According to PET-OMat-S (machine-learned potential), MgPb2S2Se in Imm2 (-3% biaxial strain in the (001) plane) has a volume of 24.2 A^3/atom.
According to SCAN, ordered Ge0.375Si0.625 in Cmm2 (+1.6% uniaxial strain along [010]) has a computed Eg (direct) of 0.619 eV.
At the GFN1-xTB (tight binding) level, 4H hexagonal Ag shows a lowest q = 0 optical phonon frequency ν_opt (minus sign if imaginary) of 47.01 cm-1.
According to SevenNet-l3i5 (machine-learned potential), Cu2SiO4 in I4_1/amd (+1.6% biaxial strain in the (001) plane) has a strain energy of 4.583 meV atom⁻¹ and a direction-averaged in-plane stress σip (positive for tension) of 4.280 GPa.
According to PW91, BaPtSi3 in I4mm (-1% uniaxial strain along [001]) has a near-Fermi-level density of states (DOS, window half-width ≈ 0.2 eV) of 0.343 states/eV per atom.
According to PBE, rhombohedral Bi in R-3m has a volume of 36.8 A^3/atom. In the lab, it shows a volume of 35.38 Å³/atom (diffraction).
According to LDA, Cs2Se in P6_3/mmc (at 0.5 GPa) has an average electron effective mass of 0.26 m0.
At the PBE level, a sheet of CoC2N2S2 (+6% uniaxial strain in its plane, at right angles to a shortest lattice vector) (remark: without LO-TO splitting) shows a maximum zone-center phonon frequency (no LO-TO splitting) of 2060 cm-1.